Computed values

With PBE, we obtain for Cu1 K1 S3 Zr1 (space group Cmcm) a magnetic moment of 0.00 μB/atom.

With r2SCAN+rVV10, we obtain for Cu3AuB4Se8 (space group P-4) a static relative permittivity of 10.7.

Calculations on Nb2CuN (space group P63/mmc) with PBE yield a magnetic moment of 0.00 μB/atom.

With r2SCAN+rVV10, we obtain for C1 Cl2 Lu2 (space group P3m1) a density of 7.20 g/cc, an E_compound − E_competing phases of 74 meV per atom and a crystal binding energy relative to isolated atoms of 5.71 eV per atom.

Measurements on O3 Pb1 Sr1 (Pnma) find a formation enthalpy of -949.4 kJ/mol, or -1.968 eV/atom (powder, 298.15 K, isoperibol solution calorimetry in 6M HCl). With r2SCAN+rVV10, we obtain for O3 Pb1 Sr1 (space group R3c) an E_form of -1.98 eV per atom.

Experiment gives I1 K1 (Fm-3m) a volume of 43.78 Å³/atom (diffraction). With r²SCAN, we obtain for I1 K1 (space group P63/mmc) a volume per atom of 55.6 Å³ per atom.

Calculations on Au1 Br2 Se6 (space group P-1) with r²SCAN yield a transport spin polarisation Pt (negative for minority spin) of 0.0 %, a lowest Drude plasma frequency in any crystal direction of 0.66 eV, a largest r2SCAN plasma frequency ωp over all directions of 2.76 eV, a resistivity × mean free path (ρλ) of 41.1 10⁻¹⁶ Ω m², a best-axis resistivity scaling figure of merit ρ0 × λ of 19.7 10⁻¹⁶ Ω m² and a resistivity–mean free path product along the least favorable axis of 186.6 10⁻¹⁶ Ω m².

With r2SCAN, of the electrons alone, at long wavelengths, we obtain for K2 S3 Ti1 (space group Cmcm) a double refraction of 0.629.

Calculations on In4 K1 Na3 O8 (space group R-3m) with r²SCAN yield a density of 5.62 g/cc and a crystal binding energy relative to isolated atoms of 4.10 eV per atom.

Calculations on Cl4 Cs2 F2 Hf1 (space group C2/m) with r2SCAN+rVV10 (remark: without LO-TO splitting) yield a highest Γ-point phonon frequency of 545 cm⁻¹.

Calculations on RbHg2AsBr2 (space group P-4m2) with r2SCAN+rVV10 yield a density of 6.04 g/cc, an E_compound − E_competing phases of 82 meV per atom and a crystal binding energy relative to isolated atoms of 2.15 eV per atom.

With r²SCAN, we obtain for Ta2ZnC (space group P63/mmc) a r2SCAN electron-phonon resistivity at 300 K in the lowest-resistivity direction of 32.40 micro-ohm cm, a resistivity anisotropy ρ_max/ρ_min (r2SCAN) of 1.32, a r2SCAN electron-phonon resistivity at 77 K in the Ziman approximation of 6.43 micro-ohm cm, a temperature coefficient of the phonon-limited resistivity at 300 K in r2SCAN of 0.378 % per K, a Drude mean free time of electrons at 300 K from the r2SCAN functional of 16.3 fs and a r2SCAN plasma frequency of 2.79 eV.

Calculations on Hf1 Mg1 S4 Tl2 (space group I-42m) with r2SCAN+rVV10 yield a magnetic moment of 0.00 μB/atom.

Calculations on Lu1 N1 Zr2 (space group P3m1) with r2SCAN+rVV10 yield a volume per atom of 18.8 Å³ per atom.

Calculations on Li3 Sb1 Te8 (space group I4/mmm) with r2SCAN+rVV10 yield a spectral width of the transparent region above the lowest plasmon frequency of 0.00 eV, an energy width of the hyperbolic regime of 0.00 eV, a C* of 3, a CIELAB L* of 91, a CIE a* of -1 and a b* component in CIE L*a*b* color space of 3.

With r2SCAN+D4, we obtain for HgXe3 (space group P63/mmc) an E_form of 0.04 eV per atom.

Experiment gives As1 Na1 S2 (P21/c) a band gap of 2.23 eV. With r2SCAN+rVV10, we obtain for As1 Na1 S2 (space group Cc) a calculated band-gap energy of 1.71 eV.

Calculations on Ge1 Na1 (space group P4/mmm) with r²SCAN yield a spectral width of the transparent region above the lowest plasmon frequency of 0.03 eV, an energy width of the hyperbolic regime of 1.68 eV, a C* of 3, a CIELAB L* of 86, a CIE a* of 0.00 and a b* component in CIE L*a*b* color space of -3.

With Boltzmann equation in PET-MAD, on a structure that the potential relaxed and DFT didn't, we obtain for K2 Li2 Te4 Ti1 (space group P42/mcm) (temperature: 300) a direction-averaged lattice thermal conductivity at 300 K from the phonon BTE with a machine-learning interatomic potential of 0.36 W m⁻¹ K⁻¹, a maximum directional lattice thermal conductivity κ_lat at T = 300 K (BTE with MLIP force constants) of 0.39 W m⁻¹ K⁻¹, a lowest directional lattice thermal conductivity at 300 K from the Boltzmann transport equation with a machine-learning interatomic potential of 0.32 W m⁻¹ K⁻¹, a highest-to-lowest directional ratio of lattice thermal conductivity κl at 300 K obtained by solving the BTE with a machine learning potential (MLP) of 1.23, a directionally averaged lattice thermal conductivity κL of the isotopically pure crystal at 300 K from the phonon BTE with an ML potential of 0.37 W m⁻¹ K⁻¹ and an average phonon linewidth-to-frequency ratio at 300 K from the Boltzmann transport equation with a machine-learned interatomic potential of 6.8 %.

With r2SCAN+rVV10, we obtain for As3 Br1 Hg2 (space group C2/c) (temperature: 300) a proportion of heat-carrying phonon scattering due to four-phonon interactions in an r2SCAN BTE calculation at 300 K of 26 % and a MFP below which phonons contribute 50% of κ_lat at 300 K (r²SCAN, BTE) of 18.8 nm.

With r²SCAN, we obtain for B3 O8 Si1 Y1 (space group P21/c) an E_form of -2.98 eV per atom.

With r²SCAN, we obtain for CsCl-type YbAg a magnetic moment of 0.00 μB/atom.

With r2SCAN, of the electrons alone, at long wavelengths, we obtain for F6 K1 Na1 Si1 (space group P312) a RI of 1.313 and a double refraction of 0.006.

Calculations on B4 Re1 Y1 (space group Pbam) with r²SCAN yield a volume per atom of 10.3 Å³ per atom.

Calculations on NdCo2B2 (space group P21/c) with r²SCAN yield an E_form of -0.41 eV per atom.

Calculations on Br6 Na3 Sb1 (space group R-3) with r2SCAN+rVV10 yield a density of 3.65 g/cc, an E_compound − E_competing phases of 37 meV per atom and a crystal binding energy relative to isolated atoms of 2.82 eV per atom.

Calculations on Al2 Ge1 Pt2 (space group P-3m1) with r²SCAN yield an E_form of -0.74 eV per atom.

Calculations on olivine Cd2GeO4 (temperature: 300) with Boltzmann equation in r2SCAN yield a Tr(κL)/3 at 300 K from DFT (r2SCAN) and the Boltzmann transport equation of 3.50 W m⁻¹ K⁻¹, a κ_lat along the lowest-conductivity axis (T = 300 K, r²SCAN) of 2.32 W m⁻¹ K⁻¹, a κph anisotropy (most conductive over least conductive direction) at T = 300 K in r2SCAN of 1.8, a mean phonon Γ/ω (r2SCAN, 300 K) of 3.4 % and a r2SCAN BTE coherent share of κ_lat at 300 K of 10 %.

With r2SCAN+rVV10, we obtain for KMgSb (space group P4/nmm) a calculated Kane energy at the minimum direct band gap of 0.00 eV.

With phonons alone in r2SCAN, at 300 K, we obtain for Ba1 P2 Pd2 (space group P4/mmm) an electron mean free path at 300 K of 13.1 nm.

Calculations on K3 P1 S3 (space group R3m) with r²SCAN yield a magnetic moment of 0.00 μB/atom.

Calculations on Be2 Rh1 (space group I4/mmm) with PBE yield a magnetic moment of 0.00 μB/atom.